Simulation summary

Task: estimate the r2SCAN result for a (100) slab of tetragonal Ga$_2$MgSc$_2$ (#127) (14.5 Å slab) (remark: doubtful: it includes the strain energy of another functional's geometry).
Answer: E$_{surf}$ 1.56 J m⁻²

Q: What does PBEsol give for LiRuIn2 (Fm-3m)?
A: The mean atomic volume is 16.6 Å^3/atom.
When it is measured, the volume is 16.69 Å³/atom (diffraction).

Q: What does PBEsol give for a (100) slab of tetragonal ordered Ga$_{0.8}$Al$_{0.2}$P$_{0.2}$As$_{0.8}$ (#119) (4.0 Å slab)?
A: The calculated direct band gap is 1.499 eV.

Task: estimate the PBEsol result for a (001) slab of monoclinic magnesium metagermanate (#12) (6.2 Å slab).
Answer: ionization potential (IP) 7.01 eV

Q: What does rVV10 give for a nanosheet of orthorhombic tin monoxide (#62) (3L)?
A: The CBM depth below vacuum is 3.32 eV.
As measured, SnO (P4/nmm) has an electron affinity of 3.8 eV (printed film about 4 nm thick, UPS).

Q: What does PBEsol give for calcium at the silver position ($\mathrm{Ca_{Ag}}$) in orthorhombic AgS$_3$Ta (#62) (25% Ca-doped)?
A: The calculated electronic gap between occupied and empty levels is 0.000 eV.

Task: estimate the PBEsol result for a neutral vacancy on the arsenic sublattice ($\mathrm{V_{As}}$) (next to 4 Al) in trigonal Al$_2$As$_2$GaP (#156) (24-atom host supercell) (remark: doubtful: the moment doesn't fit the electron count, so bands are partly filled on this k-mesh).
Answer: total magnetic moment per cell 0.702 μB and maximum local spin moment 0.039 μB

Task: estimate the WC result for InGa3Al2As4N2 (Cm).
Answer: average DOS within approximately ±0.4 eV of the Fermi level 0.067 states/eV per atom and enthalpy of mixing ΔH$_{mix}$ from the Cm end members InGa$_3$Al$_2$N$_6$ and InGa$_3$Al$_2$As$_6$ 170.4 meV/atom

Q: What does PBEsol give for a (100) slab of orthorhombic Fe$_2$Ru (#69) (4.3 Å slab) (remark: doubtful: it includes the strain energy of another functional's geometry)?
A: The E$_{surf}$ is 3.16 J m⁻².

Task: estimate the PBEsol result for a (11-20) slab of WC-type vanadium nitride (#187) (8.2 Å slab) (remark: doubtful: it includes the strain energy of another functional's geometry).
Answer: E$_{surf}$ 3.59 J m⁻²

Task: estimate the PBE result for a (100) slab of orthorhombic PtSi$_2$Ti (#31) (7.1 Å slab) (remark: doubtful: it includes the strain energy of another functional's geometry).
Answer: E$_{surf}$ 1.77 J m⁻²

Q: What does r2SCAN give for lead on a lattice site ($\mathrm{Pb_{Mo}}$) in molybdenum (1 in every 32 substituted)?
A: The average DOS within approximately ±0.4 eV of the Fermi level is 0.571 states/eV per atom.

Q: What does HSE06@PBE give for a (100) slab of orthorhombic GaIn$_2$P$_3$ (#44) (6.0 Å slab)?
A: The CBM depth below vacuum is 4.50 eV.

Task: estimate the PBE result for a (11-20) slab of hcp hafnium (#194) (6.4 Å slab).
Answer: E$_{surf}$ 1.85 J m⁻²

Q: What does LDA give for a (11-20) slab of rhombohedral CuTa (#166) (9.8 Å slab)?
A: The vacuum work function is 4.08 eV.

Task: estimate the PBEsol+D3 result for rhombohedral ordered Sn$_{0.5}$Ge$_{0.5}$ (#166).
Answer: average DOS within approximately ±0.4 eV of the Fermi level 0.071 states/eV per atom

Task: estimate the optB88-vdW result for breithauptite (nickel antimonide).
Answer: average DOS within approximately ±0.4 eV of the Fermi level 0.554 states/eV per atom

Task: estimate the HSEsol result for a (100) slab of orthorhombic GeO$_4$Ti (#31) (5.8 Å slab).
Answer: CBM depth below vacuum 4.58 eV

Q: What does PBE+D3(BJ) give for rhombohedral Bi$_2$MnTe$_4$ (#166)?
A: The directionally averaged hole effective mass (harmonic mean) is 0.078 mₑ and the maximum local spin moment is 4.170 μB.
Measurements on it find an ordered moment of 4.04 μB (for Mn, 10 K, neutron powder diffraction).

Task: estimate the PBE result for a neutral vacancy on the indium sublattice ($\mathrm{V_{In}}$) (site 1 of 2) in orthorhombic In$_2$N$_3$Sc (#36) (24-atom host supercell).
Answer: mean radial displacement of the defect's first coordination shell (positive outward) 0.241 angstrom and maximum atomic displacement in the host lattice 0.282 angstrom

Task: estimate the PBE result for a (010) slab of orthorhombic Al$_2$Cu (#63) (17.5 Å slab) (remark: doubtful: it includes the strain energy of another functional's geometry).
Answer: E$_{surf}$ 1.06 J m⁻²

Q: What does PBEsol give for a neutral vacancy on the selenium sublattice ($\mathrm{V_{Se}}$) (site 1 of 2) in trigonal Hg$_6$SSe$_2$Te$_3$ (#156) (36-atom host supercell)?
A: The calculated electronic gap between occupied and empty levels is 0.000 eV.

Q: What does HSE06 give for a (001) slab of monoclinic PdPtTe$_4$ (#14) (6.6 Å slab)?
A: The ionization potential (IP) is 5.19 eV.

Q: What does revPBE give for hexagonal CsHgSb (#194)?
A: The calculated electronic gap between occupied and empty levels is 0.000 eV.

Q: What does LDA give for trigonal ordered Hg$_{0.5}$Zn$_{0.5}$S (#156) (remark: doubtful: it includes the strain energy of another functional's geometry)?
A: The E$_f$ is -0.58 eV/atom.

Q: What does revPBE give for the (110) surface of LaSO (Cmce) (10.9 Å film)?
A: The CBM depth below vacuum is 1.46 eV.

Task: estimate the PET-OMat-S (machine-learned potential) result for a neutral vacancy on the hafnium sublattice ($\mathrm{V_{Hf}}$) (next to 2 C and 4 N) in cubic CHf$_4$N$_3$ (#221) (32 atoms per supercell, pure elements as reference).
Answer: ΔE$_f$ 3.55 eV

Task: estimate the CHGNet 0.3.0+D3(BJ) (machine-learned potential) result for a sheet of Al2SeS (R3m) (3 layers).
Answer: cleaving energy 0.60 J m⁻²

Task: estimate the rSCAN result for a neutral vacancy on the oxygen sublattice ($\mathrm{V_{O}}$) in anatase hafnium oxide (30-atom simulation cell, Hf-rich chemical potentials) (remark: doubtful: it includes the strain energy of another functional's geometry).
Answer: ΔE$_f$ 1.31 eV

Q: What does r2SCAN give for a (10-10) slab of wurtzite gallium antimonide (#186) (11.2 Å slab)?
A: The CBM depth below vacuum is 4.03 eV.
Experiment gives GaSb (cubic, F-43m) an electron affinity of 4.06 eV (300 K).

Task: estimate the PBEsol result for a sheet of Al6Te3SeS2 (remark: doubtful: the cell and its end members may not have kept one structure).
Answer: mixing enthalpy ΔH$_{mix}$ with respect to Al$_2$TeSe and Al$_2$TeS in the same 2D structure -2.164 meV/atom

Task: estimate the LAK result for a neutral Ge vacancy in W2Si3Ge (Amm2) (36-atom cell, from the pure elements) (remark: doubtful: it includes the strain energy of another functional's geometry).
Answer: ΔE$_f$ 1.69 eV